DFT results

Formula; Space group; System; Theory; Calculated smallest direct gap [eV]; experiment
Pb2SnTiO6; R3m, no. 160; -; GW (G0W0 from PBE); 3.783; -
GaAl2N3; P3m1, no. 156; ε_biax = +2% in the (11-20) plane; GW (G0W0 from PBE); 3.757; GaAl2N3 (alloy, P63mc): band gap 4.87 eV (film, optical transmittance and reflectance)
SrZnSn2O6; R3, no. 146; cell parameters taken from ZnCdSn2O6; HSE; 3.710; -
CdZnCl4; -; sheet; PBEsol+D3(BJ); 4.422; -
BaPbSn2O6; P4/mmm, no. 123; -; HSE03; 3.339; -
CaBi2SnO6; R-3, no. 148; -; HSE06@PBE; 3.991; -
Na5AlSe2S2; P21; -; GGA-PBE; 2.506; -
H2CdO2; Cm; +2% uniaxial strain along [100], other dimensions held; HSE06@PBE; 3.293; -